{"formula": "Sb4S3Se3", "sg": "Pm", "case": "neutral Se vacancy (site 6 of 6), 40-atom cell", "xc": "HSE06@PBE", "calculated largest eigenvalue gap in the neighborhood of the Fermi level [eV]": 0.666, "calculated electronic gap between occupied and empty levels [eV]": 0.666, "observed": "Sb4S3Se3 (alloy, Pnma): band gap = 1.33 eV (nanostructure, optical absorption)"}
{"formula": "LaYP2O8", "sg": "I-4m2", "xc": "DFT-PBEsol", "calculated largest eigenvalue gap in the neighborhood of the Fermi level [eV]": 5.565, "calculated electronic gap between occupied and empty levels [eV]": 5.565}
{"formula": "Bi2V2O7Cl", "sg": "P1, #1", "case": "pair in the middle configuration", "xc": "PBE0", "remark": "doubtful", "calculated largest eigenvalue gap in the neighborhood of the Fermi level [eV]": 3.763}
{"formula": "Cd2SSe", "sg": "P-4m2", "case": "neutral Se vacancy, 32-atom cell", "xc": "DFT-PBE", "calculated largest eigenvalue gap in the neighborhood of the Fermi level [eV]": 1.071, "calculated electronic gap between occupied and empty levels [eV]": 1.071}
{"formula": "SnSi3Ge4", "sg": "I-42m, #121", "case": "neutral Sn self-interstitial, cell size N_atoms = 32", "xc": "DFT-r2SCAN", "calculated largest eigenvalue gap in the neighborhood of the Fermi level [eV]": 0.287, "calculated electronic gap between occupied and empty levels [eV]": 0.000}
{"formula": "Na3Ag2Cl5", "sg": "C2/m, #12", "xc": "DFT-r2SCAN", "calculated largest eigenvalue gap in the neighborhood of the Fermi level [eV]": 3.210, "calculated electronic gap between occupied and empty levels [eV]": 3.210}
{"formula": "P", "case": "substitutional Sb dopant in a sheet, in-plane strain εxx = εyy = +0.8%, 6.25% Sb", "xc": "DFT-PBE", "calculated largest eigenvalue gap in the neighborhood of the Fermi level [eV]": 0.868, "calculated electronic gap between occupied and empty levels [eV]": 0.868}
{"formula": "YSc2InN4", "sg": "P2/m, #10", "case": "O on the N site (next to 1 In, 3 Sc and 2 Y), 25% O substitution", "xc": "DFT-r2SCAN", "calculated largest eigenvalue gap in the neighborhood of the Fermi level [eV]": 1.439, "calculated electronic gap between occupied and empty levels [eV]": 0.000}
{"formula": "Y2O3", "sg": "R-3c, #167", "case": "neutral H in an interstitial position, cell size N_atoms = 30", "xc": "DFT-r2SCAN", "calculated largest eigenvalue gap in the neighborhood of the Fermi level [eV]": 2.202, "calculated electronic gap between occupied and empty levels [eV]": 2.026, "observed": "undoped Y2O3 (cubic, Ia-3): band gap = 5.6 eV"}
{"formula": "WMoS3Te", "sg": "P3m1, #156", "xc": "B3LYP", "calculated largest eigenvalue gap in the neighborhood of the Fermi level [eV]": 1.460, "calculated electronic gap between occupied and empty levels [eV]": 1.460}
{"formula": "MgNiO2", "sg": "C2/m, #12", "xc": "vdW-DF2", "calculated largest eigenvalue gap in the neighborhood of the Fermi level [eV]": 0.253, "calculated electronic gap between occupied and empty levels [eV]": 0.253}
{"formula": "Hg3Zn5S8", "sg": "P3m1, #156", "case": "Pb on the Hg site (site 3 of 3), on 1 of 9 sublattice sites", "xc": "HSE06@PBE", "calculated largest eigenvalue gap in the neighborhood of the Fermi level [eV]": 1.414, "calculated electronic gap between occupied and empty levels [eV]": 1.414}
{"formula": "WMoSTe3", "sg": "P3m1, #156", "case": "neutral vacancy on the Te sublattice (site 1 of 3), cell size N_atoms = 24", "xc": "HSE06@PBE", "calculated largest eigenvalue gap in the neighborhood of the Fermi level [eV]": 0.735, "calculated electronic gap between occupied and empty levels [eV]": 0.735}
{"formula": "AlN", "sg": "Fm-3m", "case": "O substituting for N, 1 in 27", "xc": "DFT (LDA)", "calculated largest eigenvalue gap in the neighborhood of the Fermi level [eV]": 4.180, "calculated electronic gap between occupied and empty levels [eV]": 0.000, "observed": "undoped AlN (adamantine, P63mc): band gap = 6.2 eV (300 K)"}
{"formula": "Cd6SSe5", "sg": "P3m1", "case": "neutral S-on-Se antisite (site 4 of 5), 36-atom cell", "xc": "HSE06@PBE", "calculated largest eigenvalue gap in the neighborhood of the Fermi level [eV]": 1.355, "calculated electronic gap between occupied and empty levels [eV]": 1.355}
{"formula": "B4 MgO", "case": "neutral O self-interstitial, cell size N_atoms = 36", "xc": "HSE06@PBE", "calculated largest eigenvalue gap in the neighborhood of the Fermi level [eV]": 4.976, "calculated electronic gap between occupied and empty levels [eV]": 4.976, "observed": "undoped MgO (Fm-3m): band gap = 7.7 eV (direct, optical)"}
{"formula": "Zn5SSe2Te2", "sg": "Cm", "case": "neutral Se-on-Te antisite (site 1 of 2), 30-atom cell", "xc": "WC", "calculated largest eigenvalue gap in the neighborhood of the Fermi level [eV]": 0.576, "calculated electronic gap between occupied and empty levels [eV]": 0.576}
{"formula": "hexagonal GaN", "case": "Al on the Ga site, on 1 of 24 sublattice sites", "xc": "HSE06@PBE", "calculated largest eigenvalue gap in the neighborhood of the Fermi level [eV]": 3.302, "calculated electronic gap between occupied and empty levels [eV]": 3.302, "observed": "undoped GaN (wurtzite, P63mc): band gap = 3.4 eV (optical)"}
{"formula": "Ga3AlAs4", "sg": "Pmm2, #25", "case": "Ge on the Ga site (site 2 of 2), on 1 of 12 sublattice sites", "xc": "DFT (LDA)", "calculated largest eigenvalue gap in the neighborhood of the Fermi level [eV]": 0.587, "calculated electronic gap between occupied and empty levels [eV]": 0.000, "observed": "Ga0.75Al0.25As (alloy, F-43m): band gap = 1.81 eV (film, 300 K, direct, reflectivity)"}
{"formula": "In2Ga2As3Sb", "sg": "Pm, #6", "case": "neutral As on the Ga site (next to 4 As), cell size N_atoms = 32", "xc": "PBE0", "calculated largest eigenvalue gap in the neighborhood of the Fermi level [eV]": 1.366, "calculated electronic gap between occupied and empty levels [eV]": 1.366}
{"formula": "ScInAl2N4", "sg": "P2/m, #10", "case": "neutral Al on the In site, cell size N_atoms = 32", "xc": "PBE0", "calculated largest eigenvalue gap in the neighborhood of the Fermi level [eV]": 3.917, "calculated electronic gap between occupied and empty levels [eV]": 3.917}
{"formula": "SnGe3S4", "sg": "Pm, #6", "xc": "DFT (LDA)", "calculated largest eigenvalue gap in the neighborhood of the Fermi level [eV]": 0.861, "calculated electronic gap between occupied and empty levels [eV]": 0.861, "observed": "Ge0.75Sn0.25S (Pnma): band gap = 1.4 eV (nanostructure, diffuse reflectance)"}
{"formula": "orthorhombic BaBr2", "sg": "Pnma", "case": "neutral Ba interstitial, 24-atom cell", "xc": "B3LYP", "calculated largest eigenvalue gap in the neighborhood of the Fermi level [eV]": 4.816}
{"formula": "C", "case": "substitutional Li dopant in a sheet, 3.12% Li substitution", "xc": "r2SCAN+rVV10", "calculated largest eigenvalue gap in the neighborhood of the Fermi level [eV]": 0.427, "calculated electronic gap between occupied and empty levels [eV]": 0.427}
{"formula": "rock-salt CsCl", "sg": "Fm-3m, #225", "case": "neutral H in an interstitial position, cell size N_atoms = 32", "xc": "DFT-PBEsol", "calculated largest eigenvalue gap in the neighborhood of the Fermi level [eV]": 2.440, "calculated electronic gap between occupied and empty levels [eV]": 2.440, "observed": "undoped CsCl (Pm-3m): band gap = 8.3 eV"}
{"formula": "Ba3SiO5", "sg": "I4/mcm, #140", "case": "Sb on the Si site, on 1 of 4 sublattice sites", "xc": "HSEsol", "remark": "doubtful", "calculated largest eigenvalue gap in the neighborhood of the Fermi level [eV]": 1.786}
{"formula": "Mg2Zn4S3Te3", "sg": "P3m1, #156", "case": "Cl on the S site (site 2 of 3), on 1 of 9 sublattice sites", "xc": "PBEsol+D3", "calculated largest eigenvalue gap in the neighborhood of the Fermi level [eV]": 0.588, "calculated electronic gap between occupied and empty levels [eV]": 0.000}
{"formula": "LiCr3O8", "sg": "Pnnm, #58", "case": "neutral vacancy on the O sublattice (site 1 of 3), cell size N_atoms = 48", "xc": "DFT-HSE06", "remark": "not the ground state; doubtful", "calculated largest eigenvalue gap in the neighborhood of the Fermi level [eV]": 1.897}
{"formula": "rosiaite-type SrSb2O6", "xc": "HSE06@PBE", "calculated largest eigenvalue gap in the neighborhood of the Fermi level [eV]": 4.704, "calculated electronic gap between occupied and empty levels [eV]": 4.704, "observed": "band gap = 5.0 eV (powder, optical)"}
{"formula": "Ge4SSe3", "sg": "Pm, #6", "xc": "DFT (LDA)", "calculated largest eigenvalue gap in the neighborhood of the Fermi level [eV]": 0.925, "calculated electronic gap between occupied and empty levels [eV]": 0.925, "observed": "GeS0.25Se0.75 (alloy, Pnma): band gap = 1.27 eV (nanostructure, diffuse reflectance)"}
{"formula": "H2Mg2SiO5", "sg": "Cm, #8", "xc": "rSCAN", "calculated largest eigenvalue gap in the neighborhood of the Fermi level [eV]": 4.971, "calculated electronic gap between occupied and empty levels [eV]": 4.971}
{"formula": "W2S3Se", "sg": "P3m1, #156", "case": "neutral W on the Se site, cell size N_atoms = 24", "xc": "DFT (LDA)", "remark": "doubtful: the moment doesn't fit the electron count, so bands are partly filled on this k-mesh", "calculated largest eigenvalue gap in the neighborhood of the Fermi level [eV]": 0.251, "calculated electronic gap between occupied and empty levels [eV]": 0.000}